Task: estimate the PBE+U result for Eu4Rh7As6 (Im-3m, no. 229).
Answer: magnetization M 1.62 μB per atom

Q: What does GGA-PBEsol give for Fe2GaP (P21, no. 4) ((001) biaxial strain, ε = +3%)?
A: The calculated E_gap is 0.00 eV.

Task: estimate the PBE+D3(BJ) result for ZrSe2 (P-3m1, no. 164).
Answer: C44 15.35 GPa and Poisson's ratio (Hill) 0.200

Task: estimate the WC result for CoAg (P4/mmm, no. 123) (same cell size and shape as CoPt).
Answer: magnetization M 0.83 μB per atom

Q: What does optB86b-vdW give for khatyrkite (Al2Cu) ((001) biaxial strain, ε = +1%) (remark: doubtful: the k-mesh, or the interpolation on it, may be too coarse)?
A: The electronic DOS in a window of about ±0.2 eV centered on the Fermi energy is 0.331 states/eV per atom.

Task: estimate the MACE-MPA-0 (machine-learned potential) result for Lu2CdS4 thiospinel ((001) biaxial strain, ε = +0.8%).
Answer: E_strained − E_unstrained 0.715 meV per atom and average in-plane stress (tensile positive) 0.580 GPa

Task: estimate the revPBE+D3(BJ) result for In2AlN3 (Cmc21) (-2.4% biaxial strain in the (100) plane, other dimensions held).
Answer: electron band mass 0.16 mₑ

Task: estimate the LDA result for Sn2CGe (P3m1) (remark: without LO-TO splitting).
Answer: top zone-centre optical mode 534 1/cm

Task: estimate the HSE06 result for ordered Si0.5Ge0.5 (P-6m2, no. 187).
Answer: calculated minimum vertical band gap 0.831 eV

Task: estimate the GGA-PBEsol result for ZnTe (P63mc) (at 4 GPa).
Answer: atomic volume 26.1 Å³/atom
Experimentally, ZnTe (F-43m) at ambient pressure has a volume of 28.22 Å³/atom (diffraction).

Task: estimate the PW91 result for InBP2 (R3m, no. 160).
Answer: atomic volume 18.9 Å³/atom

Task: estimate the GGA-PBEsol result for ZnAl2O4 spinel (remark: without LO-TO splitting).
Answer: top zone-centre optical mode 755 1/cm
Measurements on it find a highest zone-centre phonon of 758 cm⁻¹ (single crystal, Raman).

Q: What does GFN1-xTB (tight binding) give for BN (Fmm2, no. 42) ([010] axis strained uniaxially by -3%)?
A: The E_strained − E_unstrained is 0.323 meV per atom and the tension-positive uniaxial stress is -0.400 GPa.

Task: estimate the MACE-MPA-0+D3(BJ) (machine-learned potential) result for Ba2SrTi3O9 (P4/mmm, no. 123).
Answer: E_f -3.34 eV per atom

Q: What does GGA-PBE give for TlPb3 (Fm-3m, no. 225)?
A: The ρ is 10.73 g/cm^3, the average nearest-neighbour interatomic distance is 3.463 Å, the length of lattice vector a is 7.997 Å and the average of the 8 shortest interatomic distances from the Tl site is 3.463 Å.

Q: What does MACE-MPA-0 (machine-learned potential) give for Ge2Al2O5 (P-3m1) (remark: doubtful: it includes the strain energy of another functional's geometry)?
A: The E_f is -1.91 eV per atom.

Task: estimate the GGA-PBEsol result for BiInS3 (R3c, no. 161).
Answer: calculated E_gap 1.32 eV
Experimentally, BiInS3 (Pnma) has a band gap of 1.3 eV (film, 500 nm, optical absorption).

Q: What does GGA-PBE give for MnPtNi2 (Pmmm) (-1% uniaxial strain along [001])?
A: The length of lattice vector a is 2.697 Å, the cell length b is 3.656 Å, the unit cell dimension c is 5.199 Å, the ρ is 11.90 g/cm^3, the average nearest-neighbour interatomic distance is 2.581 Å and the minimum first-shell coordination distance d_min of Mn is 2.599 Å.

Task: estimate the MACE-MPA-0 (machine-learned potential) result for TaPO (P21/c, no. 14).
Answer: lowest q = 0 optical phonon frequency ν_opt (minus sign if imaginary) 32.71 1/cm

Task: estimate the GGA-PBEsol result for a sheet of PbTiCl3I3 (both in-plane lattice constants changed by +0.8%).
Answer: average nearest-neighbour interatomic distance 2.578 Å, thickness d from the bottommost to the topmost atom 2.983 Å, minimum first-shell coordination distance d_min of Cl 2.268 Å and maximum first-shell bond length around chlorine 2.268 Å

Task: estimate the r²SCAN result for LiAsP3O10H (C2, no. 5).
Answer: calculated E_gap 5.01 eV

Task: estimate the GGA-PBEsol result for Ru3NiSi8 (Cmmm, no. 65).
Answer: ρ 5.657 g/cm^3, average nearest-neighbour interatomic distance 2.365 Å and average of the 8 shortest interatomic distances from the Ru site 2.435 Å

Task: estimate the r²SCAN result for ordered Cd0.5Zn0.5S0.5Se0.5 (P3m1, no. 156).
Answer: harmonic average of the effective mass of holes over crystal directions 0.397 mₑ

Q: What does r²SCAN give for TiMo3CN3 (P3m1) (-1.6% biaxial strain in the (0001) plane)?
A: The electronic DOS in a window of about ±0.2 eV centered on the Fermi energy is 0.286 states/eV per atom, the E_strained − E_unstrained is 12.12 meV per atom and the average in-plane stress (tensile positive) is -12.33 GPa.

Q: What does EAM (force field) give for L10 PtPd (P4/mmm) (-1.5% biaxial strain in the (001) plane)?
A: The lowest q = 0 optical phonon frequency ν_opt (minus sign if imaginary) is 120.9 1/cm.

Q: What does GGA-PBEsol give for FeCo2NiB2 (Cm) (-1% biaxial strain in the (010) plane)?
A: The electronic DOS in a window of about ±0.2 eV centered on the Fermi energy is 1.017 states/eV per atom, the spin polarization ratio near the Fermi energy is -44.54 %, the maximum spin magnetic moment on a single atom is 1.806 μB, the E_strained − E_unstrained is 2.153 meV per atom and the average in-plane stress (tensile positive) is -4.377 GPa.

Q: What does PBE+D3(BJ) give for 2H-SnS2 (P-3m1) (+3% biaxial strain in the (0001) plane)?
A: The atomic volume is 23.2 Å³/atom.

Q: What does r²SCAN give for GeGa2Se2Te2 (I-4m2)?
A: The E_f is -0.17 eV per atom.

Q: What does r2SCAN+rVV10 give for α-SnO (P4/nmm) (+0.5% biaxial strain in the (001) plane) (remark: without LO-TO splitting)?
A: The top zone-centre optical mode is 470 1/cm.

Task: estimate the MACE-MPA-0 (machine-learned potential) result for half-Heusler TiNiSb.
Answer: E_f -0.59 eV per atom

Q: What does PET-OMAD-S (machine-learned potential) give for rock-salt AlAs (Fm-3m, no. 225)?
A: The atomic volume is 18.0 Å³/atom.
Experiment gives AlAs (F-43m) a volume of 22.67 Å³/atom (diffraction).

Task: estimate the bond-order (force field) result for ordered Zn0.5Cd0.5Te (R3m, no. 160) ((0001) plane strained biaxially by +2.25%, remaining dimensions unchanged).
Answer: E_strained − E_unstrained 10.21 meV per atom and average in-plane stress (tensile positive) 2.212 GPa